Calculated properties

Ni₇AuIn₄ (P6̄m2), at a pressure of 16 GPa by DFT (PBEsol) → density of states N(E) averaged over approximately E_F ± 0.4 eV 0.596 states/eV per atom
Sn₂Si₆CGe₇ (P3m1) by GFN1-xTB (tight binding) → density of states N(E) averaged over approximately E_F ± 0.4 eV 0.152 states/eV per atom
Zr₄Al₂CN (P3̄m1) by DFT (r2SCAN) → density of states N(E) averaged over approximately E_F ± 0.4 eV 0.351 states/eV per atom
Ti2V4TaNbSi8 (Amm2), -2.4% uniaxial strain along [100], other dimensions held by DFT (PBEsol) → density of states N(E) averaged over approximately E_F ± 0.4 eV 0.616 states/eV per atom, total energy per atom referenced to zero strain 9.607 meV/atom, σ_uniaxial (tensile > 0) -9.057 GPa
Ni5Cu3Al4 (P3m1), on the lattice of Ni5Cu3In4 by DFT (PBEsol) → density of states N(E) averaged over approximately E_F ± 0.4 eV 0.586 states/eV per atom
iron distannide (I4/mcm), collinear AFM, moments changing sign from one (100) plane to the next by DFT (PBEsol) → density of states N(E) averaged over approximately E_F ± 0.4 eV 0.495 states/eV per atom, maximum atom-resolved spin moment 1.728 μ_B, energy relative to the ferromagnetically initialized state -35.50 meV per Fe atom [lab value: FeSn2 (I4/mcm): ordered moment 1.7 μB (for Fe, 5 K, magnetic structure in MAGNDATA)]
NbSSe (P6̄m2), +1.5% [0001] uniaxial strain by PBE+D3(BJ) (remark: doubtful) → density of states N(E) averaged over approximately E_F ± 0.4 eV 0.694 states/eV per atom
MoReSn2S8 (P3m1), +3% biaxial strain in the (0001) plane by DFT (r2SCAN) → density of states N(E) averaged over approximately E_F ± 0.4 eV 0.194 states/eV per atom
MnAu (C2/m), biaxial ε_∥ = -1%, (100) plane by DFT (PBE) → density of states N(E) averaged over approximately E_F ± 0.4 eV 0.762 states/eV per atom, maximum atom-resolved spin moment 3.605 μ_B [lab value: unstrained MnAu (body-centred tetragonal, c/a < 1, P4/mmm): ordered moment 4.2 μB (for Mn)]
ordered Zr₀.₅Ti₀.₅SnTe₄ (P2/m) by vdW-DF-cx → density of states N(E) averaged over approximately E_F ± 0.4 eV 0.571 states/eV per atom
Co₃NiSi₈ (I4/mmm) by DFT (PBE) (remark: doubtful) → density of states N(E) averaged over approximately E_F ± 0.4 eV 0.269 states/eV per atom
ReAl₆ (Cmcm) by DFT (LDA) → density of states N(E) averaged over approximately E_F ± 0.4 eV 0.242 states/eV per atom
HfGe (Cmcm) by DFT (PBE) → density of states N(E) averaged over approximately E_F ± 0.4 eV 0.348 states/eV per atom
NbSi₇C₈ (P3m1), +3% biaxial strain in (0001), no Poisson relaxation by DFT (PBEsol) (remark: doubtful: the average over energy may be far from the value at the Fermi level itself, and can even change the other way) → density of states N(E) averaged over approximately E_F ± 0.4 eV 0.127 states/eV per atom
TaRuSi (Ima2), biaxial ε_∥ = +1%, (001) plane by LAK → density of states N(E) averaged over approximately E_F ± 0.4 eV 0.629 states/eV per atom
VSi₅C₆ (P4̄m2) by DFT (PBEsol) → density of states N(E) averaged over approximately E_F ± 0.4 eV 0.202 states/eV per atom
RuCoIr2Si8 (P2/m), at 2.5 GPa by optB88-vdW → density of states N(E) averaged over approximately E_F ± 0.4 eV 0.439 states/eV per atom
TiMo₂WS₈ (P3m1) by r2SCAN+rVV10 → density of states N(E) averaged over approximately E_F ± 0.4 eV 0.117 states/eV per atom
Pd2GeSi (Cm) by DFT (LDA) → density of states N(E) averaged over approximately E_F ± 0.4 eV 0.261 states/eV per atom
Mo₆AgS₈ (R3̄) by GFN1-xTB (tight binding) → density of states N(E) averaged over approximately E_F ± 0.4 eV 0.765 states/eV per atom
Sn₇Si₅ (P3m1), -1.2% [112̄0] uniaxial strain by DFT (PBEsol) (remark: doubtful: the k-mesh, or the interpolation on it, may be too coarse) → density of states N(E) averaged over approximately E_F ± 0.4 eV 0.203 states/eV per atom
CoAuSe4 (P21/c) by SCAN → density of states N(E) averaged over approximately E_F ± 0.4 eV 0.473 states/eV per atom
CrWN2 (P-6m2) by DFT (PBEsol) → density of states N(E) averaged over approximately E_F ± 0.4 eV 0.767 states/eV per atom
NbW3S7Se (Pm), +2% biaxial strain in the (001) plane by GFN1-xTB (tight binding) (remark: doubtful: the average over energy may be far from the value at the Fermi level itself, and can even change the other way) → density of states N(E) averaged over approximately E_F ± 0.4 eV 0.335 states/eV per atom